Compound & Symmetry & Method & Remark & Result & observed \\
\hline
CsISO$_{2}$ & #8 & DFT (PBEsol) & - & volume 26.0 Å³/atom & - \\
GaZr$_{4}$C$_{2}$P & #187 & MS-PBEl & - & energy of formation -0.97 eV/atom & - \\
SnIn$_{3}$Ca$_{2}$ & #8 & PET-OMAD-S (machine-learned potential) & - & lowest optical phonon at the zone centre (negative if imaginary) 37.26 cm⁻¹ & - \\
AgGdO & #129 & hybrid DFT (HSE06) & - & energy of formation -2.02 eV/atom & - \\
GaAl$_{2}$P$_{3}$ & #146 & LC-ωPBE & - & volume 19.9 Å³/atom & - \\
SnCuTe$_{2}$ & #166 & DFT (r2SCAN) & - & energy of formation -0.11 eV/atom & - \\
Ga$_{5}$PAs$_{3}$Sb & #160 & PET-OMat-S+D3(BJ) (machine-learned potential) & - & volume 23.5 Å³/atom & - \\
ZnAg$_{2}$GeTe$_{4}$ & #121 & PET-OMat-S (machine-learned potential) & - & energy of formation -0.17 eV/atom & - \\
AgAu$_{4}$Sr & #216 & DFT (r2SCAN) & - & Drude plasma energy (mean over directions) 4.667 eV; resistivity times mean free path, ρλ (mean over directions) 19.00 10⁻¹⁶ Ω m² & - \\
Heusler Co$_{2}$MnSi & #225 & hybrid DFT (HSE06) & - & calculated band gap 0.00 eV & band gap = 0 eV (full-Heusler, metallic, no gap) \\
Cu$_{2}$ScMg & #225 & hybrid DFT (HSE06) & - & density of states within about 0.2 eV of the Fermi level 0.561 states/eV per atom; mean Fermi velocity 6.027 10⁵ m/s; shear modulus (Hill average) 35.93 GPa; Young's modulus (Hill average) 93.53 GPa; elastic constant C11 110.6 GPa; elastic constant C12 62.40 GPa & - \\
Sn$_{2}$ZnMgO$_{6}$ & #146 & HISS & - & calculated band gap 5.17 eV & - \\
Ir$_{10}$MoTa & #12 & hybrid DFT (HSE06) & - & calculated band gap 0.00 eV & - \\
AlV$_{2}$C & #160 & DFT (PBEsol) & - & longitudinal speed of sound in a polycrystal 8.547 km/s; transverse speed of sound in a polycrystal 5.256 km/s; elastic Debye temperature 760.6 K & AlV2C (P63/mmc): longitudinal speed of sound = 7.989 km/s (polycrystal, ultrasonic speeds of sound), transverse speed of sound = 4.913 km/s (polycrystal, ultrasonic speeds of sound), Debye temperature = 658 K (polycrystal, calorimetric, low-temperature heat capacity) \\
Bi$_{2}$PbCd & #122 & DFT (r2SCAN) & - & volume 39.8 Å³/atom & - \\
ZrV2O4 & Imma & DFT (PBEsol) & doubtful & mean electron mass 0.46 m_e & - \\